Calculated properties

Task: estimate the HSE result for AgMn2InTe4 (I-42m).
Answer: volume per atom 33 A^3/atom

Q: What does r2SCAN+D3(BJ) give for Ge2S3Te (Pm, no. 6)?
A: The volume per atom is 22 A^3/atom.

In the lab, TaIrSi (Pnma) shows a volume of 14.64 Å³/atom (diffraction).
Q: What does GGA-PBEsol give for TaIrSi (F-43m, no. 216)?
A: The volume per atom is 17 A^3/atom.

Task: estimate the PBEsol+D4 result for K2Li4PSb (Pmm2, no. 25).
Answer: volume per atom 24 A^3/atom

Task: estimate the PET-OMat-S (machine-learned potential) result for GeSi3C4 (P-4m2, no. 115) (-3% uniaxial strain along [001]).
Answer: volume per atom 11 A^3/atom

In the lab, CdSe (P63mc) shows a volume of 28.05 Å³/atom (diffraction).
Task: estimate the WC result for CdSe (P63/mmc, no. 194).
Answer: volume per atom 23 A^3/atom

Task: estimate the GGA-PBEsol result for Sc2Co3Ga (R-3m) (at 10 GPa).
Answer: volume per atom 13 A^3/atom

Q: What does SevenNet-l3i5 (machine-learned potential) give for SrSc2O4 (Cmcm, no. 63)?
A: The volume per atom is 13 A^3/atom.